Computed values

Calculations on IrAlS3 (Pna21) with r²SCAN+rVV10 yield a calculated density of 6.49 g/cc, a formation energy with respect to competing phases of 58 meV per atom and an E_coh of 4.95 eV per atom.
With DFT (r2SCAN), we obtain for P5Cl3O9 (Cm) a formation energy per atom of -1.7 eV per atom.
Calculations on MnF3 (P3121) with r²SCAN+U yield a formation energy per atom of -2.8 eV per atom. When MnF3 (C2/c) is measured, the formation enthalpy is -1071.1 kJ/mol (298 K).
With hybrid DFT (HSE06), we obtain for CsHg5Cl11 (C2/m) a calculated smallest direct gap of 4.18 eV.
Calculations on MnH2 (P42/mnm) with a test of r²SCAN's magnetic order (no splitting calculated) yield a mean AM spin splitting at the HSE06 level of 0.000 eV.
Calculations on MnCaN2 (R-3m) with DFT (r2SCAN) yield a maximum local magnetic moment of 2.76 Bohr magnetons, a μ_0M_s of 0.00 T and an energy of the lowest non-ferromagnetic order relative to the ferromagnetic state of -4.8 meV per magnetic atom.
With PBEsol+DMFT at 600 K, we obtain for alpha-Cr2O3 (double counting: following, kelvin: 600) a magnetic-ion share of the DOS at whichever edge of that gap has the smaller share of 82 %.
With DFT (r2SCAN), we obtain for Ti2Ge3O10 (Cm) a calculated density of 5.37 g/cc, a formation energy with respect to competing phases of 32 meV per atom and an E_coh of 5.68 eV per atom.
Calculations on Cr2CuB2O10 (C2) with DFT (PBE) yield a magnetic moment per atom of 0.1 μB per atom.
Calculations on AlLaKF7 (P21) with r²SCANh yield a calculated VBM–CBM gap of 8.8 eV.
With r²SCAN+rVV10, we obtain for GdHBr (R-3m) a calculated density of 6.34 g/cc, a formation energy with respect to competing phases of 31 meV per atom and an E_coh of 4.04 eV per atom.
With DFT (PBE), we obtain for BaB2O3F2 (P63cm) a calculated density of 4.50 g/cc, a formation energy with respect to competing phases of 19 meV per atom and an E_coh of 6.19 eV per atom.
Calculations on TiCo2O4 (Imma) with r²SCAN+U+rVV10 yield a formation energy per atom of -2.1 eV per atom. In experiments on TiCo2O4 (Fd-3m), the formation enthalpy is -2.1428 eV/atom (298 K).
With DFT (r2SCAN), we obtain for CaFe2B6 (Immm) a calculated density of 4.49 g/cc, a formation energy with respect to competing phases of 43 meV per atom, an E_coh of 5.75 eV per atom and a DOS at the Fermi level of 0.17 per eV per atom.
Calculations on Fe2PrBaO6 (I4/mmm) with DFT (r2SCAN) (remark: 4f moments left out) yield a magnetic moment per atom of 0.4 μB per atom.
With DFT (r2SCAN), we obtain for VNi2Be (Fm-3m) a magnetic moment per atom of 0.3 μB per atom.
Calculations on AlAgTe2 (P-4m2) with DFT (r2SCAN) yield an average volume per atom of 31 Å^3/atom. Experiment gives AlAgTe2 (I-42d) a volume of 29.31 Å³/atom (diffraction).
Calculations on RbSbS2 (P-1) with r²SCAN+rVV10 yield an average volume per atom of 29 Å^3/atom. When RbSbS2 (P1) is measured, the volume is 29.52 Å³/atom (diffraction).
With DFT (PBEsol), we obtain for PmLuO3 (Cm) (remark: 4f levels left out) a calculated smallest direct gap of 3.75 eV.
Calculations on Gd4N3Br3 (C2/m) with r²SCAN+rVV10 yield a calculated density of 6.93 g/cc and an E_coh of 5.46 eV per atom.
Calculations on ZrCl4 (P2/c) with r²SCAN+D4 yield a formation energy per atom of -2.2 eV per atom. As measured, ZrCl4 (P2/c) has a formation enthalpy of -980.52 kJ/mol (polycrystal, 298.15 K, chlorination calorimetry).
With DFT (r2SCAN), we obtain for TiCaF6 (Imma) a magnetic moment per atom of 0.0 μB per atom.
Calculations on Ru2ZnSe4S (Pca21) with DFT (r2SCAN) yield a calculated VBM–CBM gap of 0.8 eV.
Calculations on CuK2Br2Cl2 (I4/mmm) with r²SCAN+rVV10 (remark: the magnetic order is undecided) yield a maximum local magnetic moment of 0.51 Bohr magnetons, a μ_0M_s of 0.06 T, an absolute spin polarisation at the Fermi level of 56 % and an energy of the lowest non-ferromagnetic order relative to the ferromagnetic state of 1 meV per magnetic atom.